First-principles data

Within DFT-PBE, AgInCuSn [Pm] (at 6 GPa) is found to have a near-Fermi-level density of states (DOS, window half-width ≈ 0.2 eV) of 0.327 states/eV per atom.
Within PET-OMat-S (machine-learned potential), GeSb2S4 [I-4m2] (remark: without LO-TO splitting) is found to have a maximum zone-center phonon frequency (no LO-TO splitting) of 221 1/cm.
Sc3Al2N5 [R-3m, no. 166] (uniaxial [11-20] strain of +1.5%, laterally clamped) was studied in PET-OMat-S (machine-learned potential), where its strain energy equals 3.024 meV/atom and its uniaxial stress (tension positive) equals 6.073 GPa.
Within DFT-PBEsol, Rb4TiSe4 [P-43m] is found to have a V/N of 35.4 Å^3/atom.
Within PET-OMat-S (machine-learned potential), RhCo4Ni [P3m1] (remark: without LO-TO splitting) is found to have a maximum zone-center phonon frequency (no LO-TO splitting) of 265 1/cm.
In7P5As2 [C2] (C2 order with 43% unlike pairs) was studied in DFT-PBEsol, where its ΔHf equals -0.20 eV/atom.
Within PET-OMat-S (machine-learned potential), γ-CuI [F-43m] is found to have a V/N of 27.9 Å^3/atom. In the lab, it shows a volume of 27.74 Å³/atom (diffraction).
Within DFT-PBE, Sr2LaTaO6 [Pmm2] (remark: doubtful: it includes the strain energy of another functional's geometry) is found to have a ΔHf of -2.98 eV/atom.
Within DFT-PBE, K6ZnSe4 [P63mc, no. 186] ((0001) in-plane biaxial strain of +1.5%) is found to have a theoretical bandgap energy of 1.61 eV.
Within PET-OMAD-S (machine-learned potential), Ba2NbTiO6 [P4/mmm, no. 123] ((110) in-plane biaxial strain of +2%) is found to have a V/N of 13.5 Å^3/atom.
Within DFT-r2SCAN, HfVB2 [Pmn21] (on the lattice of HfTiB2) is found to have a near-Fermi-level density of states (DOS, window half-width ≈ 0.2 eV) of 0.415 states/eV per atom.
Within DFT-PBEsol, ThBi2 [P4/nmm] (at 2 GPa) is found to have a V/N of 30.1 Å^3/atom. As measured, ThBi2 (P4/nmm) at ambient pressure has a volume of 31.27 Å³/atom (diffraction).